Computed values

Ga3InSb4 (P-43m) was studied in PBE+D3, where its V/N equals 31 Å3/atom.
Within r2SCAN meta-GGA, Ba3SrZr2O8 (Amm2) (uniaxial strain ε = -1.5% along [001]) (remark: doubtful) is found to have an electron effective mass of 0.55 m0.
MnSnN2 (C2/m) (ε_biax = +0.8% in the (010) plane) was studied in DFT (PBE), where its largest N–ligand distance in the first coordination shell equals 2.335 Å and its (010) out-of-plane strain equals -0.483 %.
Sr2IrO4 (distrontium iridium tetroxide) (I4/mmm) was studied in PET-OMat-S (machine-learned potential), where its V/N equals 14 Å3/atom. Experimentally, Sr2IrO4 (I41/acd) has a volume of 13.89 Å³/atom (diffraction).
Within DFT (PBEsol), ZrTi3O8 (C222) (+3% uniaxial strain along [001], other dimensions held) is found to have an electron effective mass of 0.65 m0.
SnGe (P63mc) (at 6 GPa) was studied in DFT (PBE), where its V/N equals 27 Å3/atom.
Within DFT (PBE), AuAg2Sn (Amm2) is found to have a formation energy from the elements of 0.0 eV atom⁻¹.
Within DFT (PBE), CrFeBP (Pmn21) is found to have a magnetic moment of 0.5 μB per atom.
An isolated sheet of AlN (aluminium nitride) was studied in DFT (PBEsol), where its direction-averaged hole mass m_h (harmonic mean) equals 1.477 m0.
Within SevenNet-l3i5+D3(BJ) (machine-learned potential), Li2CdGeSe4 (I-42m) is found to have a frequency of the lowest Γ-point optical mode (negative values denote imaginary frequencies) of 43.01 cm^-1.
Within r2SCAN meta-GGA, BaO2 (Pnma) (remark: doubtful) is found to have a shortest Ba nearest-neighbor distance of 2.505 Å.
Within DFT (PBEsol), LaCeLi2Sn2 (P-6m2) (in the LaCeCu2Sn2 lattice) is found to have an average nearest-neighbor distance of 2.822 Å and a mean bond length between the Li site and its 3 nearest neighbours of 2.613 Å.
Within WC, Hf4TaC5 (I4/mmm) is found to have a calculated bandgap of 0.0 eV.
Within PET-OMat-S (machine-learned potential), GaAlSbBi (P3m1) (+1.5% (0001) biaxial strain, out-of-plane dimension fixed) (remark: without LO-TO splitting) is found to have a highest-frequency Γ mode without LO–TO splitting of 284 cm^-1.
Within RPBE, NiTi2 (Fm-3m) (remark: without LO-TO splitting) is found to have a highest-frequency Γ mode without LO–TO splitting of 245 cm^-1.
Within DFT-LDA, Sn5Ge3O8 (Imm2) (remark: doubtful: it includes the strain energy of another functional's geometry) is found to have a formation energy from the elements of -1.5 eV atom⁻¹.
Within HSEsol, an isolated sheet of AuGaSSe (remark: doubtful: this k-mesh is coarse for a metal) is found to have a vacuum work function of 5.6 eV.
C15 TaCo2 (Fd-3m) was studied in DFT (PBE), where its near-Fermi-level density of states (DOS, window half-width ≈ 0.2 eV) equals 1.378 states/eV per atom, its spin polarization near E_F equals -25.69 % and its maximum site-projected spin moment equals 0.410 μ_B.
Within DFT (PBE), Cd4ZnTe5 (Imm2) is found to have an a-axis length of 4.611 Å, a unit cell dimension b of 23.10 Å, a c lattice constant of 6.533 Å, a D_calc of 5.503 g/cm^3, an average nearest-neighbor distance of 2.790 Å and a shortest Cd–neighbor distance in the first coordination shell of 2.850 Å.
Within DFT (PBEsol), Ba5In4S7Te4 (Imm2) (ε_biax = +2% in the (001) plane) is found to have a V/N of 31 Å3/atom. In the lab, unstrained Ba5In4S7Te4 (Imm2) shows a volume of 31.43 Å³/atom (293 K, diffraction).
Within DFT (PBEsol), ReMoO6 (P4/mmm) (+1% biaxial strain in the (001) plane) is found to have a near-Fermi-level density of states (DOS, window half-width ≈ 0.2 eV) of 0.155 states/eV per atom.
Within PBE+D3(BJ), TaPt3S2Se6 (Pm) (ε_biax = +2% in the (010) plane) is found to have a V/N of 21 Å3/atom.
cubic SrTiO3 (Pm-3m) (-1.5% biaxial strain in the (001) plane) was studied in LAK, where its calculated bandgap equals 2.4 eV. Experimentally, unstrained SrTiO3 (Pm-3m) has a band gap of 3.2 eV (powder, photoelectrochemical photocurrent spectrum).
Within r2SCAN meta-GGA, layered perovskite dipotassium manganese tetrafluoride is found to have a maximum site-projected spin moment of 4.175 μ_B. Experiment gives K2MnF4 (I4/mmm) an ordered moment of 4.54 μB (K2NiF4 type, single crystal, for Mn, 4.2 K, neutron scattering).
YScAlN3 (Imm2) (+1.2% uniaxial strain along [001]) was studied in PET-OMat-S (machine-learned potential), where its strain energy per atom equals 1.805 meV/atom and its uniaxial stress σ (positive in tension) equals 4.056 GPa.
rutile GeO2 (P42/mnm) was studied in DFT (PBEsol), where its polycrystalline transverse sound velocity equals 4.683 km/s and its Debye temperature from elastic constants equals 732.6 K. Measurements on GeO2 (P42/mnm) find a transverse speed of sound of 4.9 km/s (rutile, 298 K) and a Debye temperature of 773.3 K (rutile, 293 K, from elastic constants, Hill average of single-crystal elastic constants, ultrasonic pulse).
Within DFT (PBEsol), In3B3N5As (Cm) is found to have a D_calc of 5.598 g/cm^3, an average nearest-neighbor distance of 1.720 Å, an a-axis length of 14.26 Å, a unit cell dimension b of 3.168 Å, a c lattice constant of 7.619 Å and a β angle of the conventional unit cell of 115.9 °.
Within DFT (PBEsol), GaAl2P3 (P3m1) is found to have a G_Hill of 48.00 GPa, a VRH Young's modulus of 121.5 GPa, a c11 of 159.3 GPa, a c12 of 54.45 GPa and a c13 of 44.84 GPa.
Within HSEsol, CuAlTi2O6 (R3) (+2.4% (0001) biaxial strain, out-of-plane dimension fixed) is found to have a calculated bandgap of 2.3 eV.
Within DFT (PBE), LiNb2O5 (Cmmm) (+2.25% uniaxial strain along [010]) is found to have a near-Fermi-level density of states (DOS, window half-width ≈ 0.2 eV) of 0.233 states/eV per atom.
In6TeSSe4 (Cm) (-3.6% biaxial strain in the (001) plane) was studied in SevenNet-l3i5+D3(BJ) (machine-learned potential), where its strain energy per atom equals 11.56 meV/atom and its direction-averaged in-plane stress σ_ip (positive for tension) equals -1.836 GPa.
Within DFT (PBE), CrTiHfN3 (P3m1) is found to have a V/N of 10 Å3/atom.